DFT results

Compound & Space group & System & lab value & Functional & Remark & Result \\
\hline
Ti3CN2 & Immm & -1.6% biaxial strain in the (001) plane & - & PBE & - & longest center-to-vertex distance in the Ti coordination polyhedron 2.154 Å; strain along the (001) plane normal 0.893 % \\
VAsO5 & P-1 & +3% biaxial strain in the (001) plane, other dimensions held & - & LDA & doubtful & directionally averaged hole effective mass (harmonic mean) 7.518 m0 \\
ordered Nb$_{1.5}$Ta$_{1.5}$Al & Pmm2, No. 25 & - & - & r²SCAN & - & calculated energy gap 0.00 eV \\
Al3InP4 & Amm2 & Imm2 order & - & MACE-MPA-0 (machine-learned potential) & - & enthalpy of formation -0.51 eV per atom \\
lithium tantalate & Cmcm, No. 63 & - & LiTaO3 (R3c): volume 10.57 Å³/atom (293 K, diffraction) & LDA & - & volume 13.5 Å3/atom \\
Pt$_{2}$Bi$_{3}$ & P6$_{3}$/mmc, No. 194 & - & - & PET-OMat-S (machine-learned potential) & without LO-TO splitting & highest Γ-point phonon frequency 119 cm-1 \\
Fe4Ni & C2/m & - & - & PBEsol & - & density of states at the Fermi level 0.883 states/eV per atom; spin polarisation in the vicinity of the Fermi level -25.50 %; max. atomic spin moment m$_{s}$ 2.474 Bohr magnetons \\
gallium(III) sulfide & R$\bar{3}$c, No. 167 & - & Ga2S3 (Cc): band gap 2.8 eV & PBEsol & - & calculated smallest direct gap 0.712 eV \\
LaLuAl$_{2}$O$_{6}$ & I$\bar{4}$2m, No. 121 & under biaxial strain of -0.75% in the (001) plane & - & AM05 & - & calculated smallest direct gap 3.724 eV \\
ordered Cd$_{0.5}$Mg$_{0.5}$SnO$_{3}$ & R3, No. 146 & - & - & PBE & - & shear modulus (VRH average) 55.75 GPa; Hill-averaged Young's modulus 146.5 GPa; elastic stiffness c11 255.9 GPa; elastic stiffness c12 119.4 GPa; elastic stiffness c13 72.70 GPa \\
WP2 & C2/m & - & - & PBEsol & - & mean density of states in a window of roughly ±0.2 eV centred on E$_{F}$ 0.272 states/eV per atom \\
SnZnSe$_{2}$ & R$\bar{3}$m, No. 166 & - & - & MACE-MPA-0 (machine-learned potential) & - & bulk modulus B$_{0}$ 57 GPa \\
MgCd$_{2}$SeTe$_{2}$ & P3m1, No. 156 & uniaxial ε_[1$\bar{1}$00] = -2.4%, ε$_{⊥}$ = 0 & - & LDA & - & calculated energy gap 0.62 eV \\
CrTiHfN$_{3}$ & I4mm, No. 107 & +2.25% shear deformation between [110] and [001] & - & CHGNet 0.3.0 (machine-learned potential) & - & strain energy 0.697 meV per atom; shear stress component 0.987 GPa \\
rhombohedral Bi2Se3 & R-3m & +3% biaxial strain in the (0001) plane & - & LDA & - & min. optical phonon freq. at Γ (imag. as negative) 44.88 cm-1 \\
LuPrSn6 & P4/mmm & -0.8% biaxial strain in the (001) plane & - & r²SCAN & - & calculated energy gap 0.00 eV \\
WSiGe & P3212 & +0.75% uniaxial strain along [0001] & - & r²SCAN & - & volume 14.2 Å3/atom \\
HfSSe & P3m1 & +3% biaxial strain in the (0001) plane & - & r2SCAN+D3(BJ) & - & strain along the (0001) plane normal -1.409 % \\
lanthanum ferrite & R$\bar{3}$c, No. 167 & - & LaFeO3 (Pnma): formation enthalpy -1351 kJ/mol (compiled experimental thermochemistry) & r2SCAN+rVV10 & doubtful: it includes the strain energy of another functional's geometry & enthalpy of formation -2.80 eV per atom \\
PtIr$_{7}$Ge$_{7}$Si & Cm, No. 8 & - & - & PBE & - & mean density of states in a window of roughly ±0.4 eV centred on E$_{F}$ 0.376 states/eV per atom \\
ordered Ga$_{0.5}$Al$_{0.5}$Sb$_{0.75}$P$_{0.25}$ & P3m1, No. 156 & under biaxial strain of -3% in the (0001) plane & - & PBE+D3(BJ) & doubtful: it includes the strain energy of another functional's geometry & strain energy 27.02 meV per atom \\
YSc$_{3}$Al$_{2}$N$_{6}$ & P3m1, No. 156 & P3m1 ordered phase, 25% dissimilar pairs & - & PET-OMAD-S (machine-learned potential) & - & volume 10.7 Å3/atom \\
magnesium metagermanate & C2/m, No. 12 & - & MgGeO3 (R-3): bulk modulus 180 GPa (single crystal, high-pressure single-crystal X-ray diffraction) & rigid-ion Morse (force field) & - & bulk modulus B$_{0}$ 124 GPa \\
titanium dioxide(B) & C2/m, No. 12 & under biaxial strain of -1.5% in the (001) plane & TiO2 (TiO2 (B), C2/m): band gap 3.0 eV (n-type) & PBE & - & calculated energy gap 2.96 eV \\
CuMg & Pm$\bar{3}$m, No. 221 & +2.25% shear deformation between [001] and [110] & - & r²SCAN & - & mean density of states in a window of roughly ±0.2 eV centred on E$_{F}$ 0.276 states/eV per atom; mean magnitude of the group velocity on the Fermi surface 12.07 10⁵ m/s; strain energy 1.368 meV per atom; shear stress component 1.414 GPa \\
In$_{2}$GaN$_{3}$ & I4/mmm, No. 139 & - & - & GW (G0W0@PBE) & - & calculated energy gap 0.77 eV \\
CdMn2ZnTe4 & Cm & +2% biaxial strain in the (001) plane, other dimensions held & - & PBEsol & - & max. atomic spin moment m$_{s}$ 4.307 Bohr magnetons; strain energy 6.440 meV per atom; mean in-plane stress σ$_{∥}$ (positive = tensile) 1.769 GPa \\
cubic Laves phase CaAl$_{2}$ & - & - & volume 21.49 Å³/atom (diffraction) & PBEsol+D3 & - & volume 20.5 Å3/atom \\
lithium metasilicate & Cmc2$_{1}$, No. 36 & under biaxial strain of -0.8% in the (100) plane & - & PBE & - & CBM effective mass 0.57 m0 \\
Y$_{2}$NF$_{2}$Br & P$\bar{6}$m2, No. 187 & 1.5 GPa & - & PET-OMAD-S (machine-learned potential) & - & volume 17.0 Å3/atom \\
RuO2 & P42/mnm & +2% biaxial strain in the (001) plane & unstrained RuO2 (tetragonal, P42/mnm): a = 4.51, c = 3.11 Å, density 7.05 g/cm³ (298 K) & PBEsol & - & lattice parameter a 4.555 Å; c lattice constant 3.046 Å; density 6.992 g/cm3; ⟨d$_{NN}$⟩ 1.958 Å; shortest Ru–neighbor distance in the first coordination shell 1.958 Å; longest center-to-vertex distance in the Ru coordination polyhedron 1.979 Å \\
Pb$_{2}$BiNbO$_{6}$ & P4/mmm, No. 123 & 4 GPa & - & LDA & - & mean density of states in a window of roughly ±0.2 eV centred on E$_{F}$ 0.229 states/eV per atom \\